Formula & Symmetry & System & Functional & Volume [Å³ per atom] & experimental value \\
\hline
PbGe$_{14}$Si & No. 156 & under 1 GPa & MACE-MPA-0 (machine-learned potential) & 23.9 & - \\
Ca$_{2}$ScAgS$_{4}$ & No. 10 & +1.2% uniaxial deformation along [100] & HSE & 21.2 & - \\
Fe$_{2}$Ni$_{5}$Pd$_{5}$ & No. 47 & Pmmm-type order, 33% pairs of dissimilar atoms & GGA-PBEsol & 12.4 & - \\
Ge2Si2C & Imm2 & -2.4% biaxial strain in the (100) plane & GGA-PBEsol & 16.4 & - \\
ScPtCu$_{2}$ & No. 123 & - & GGA-PBEsol & 14.3 & - \\
V$_{5}$S$_{4}$ & No. 87 & +1% uniaxial deformation along [001] & PET-OMAD-S (machine-learned potential) & 13.7 & unstrained V5S4 (I4/m): volume = 14.47 Å³/atom (diffraction) \\
InAl2BN4 & P2/m & - & MS0 & 9.2 & - \\
Ti$_{5}$In$_{3}$ & No. 65 & - & rMS-RPBEl & 18.7 & - \\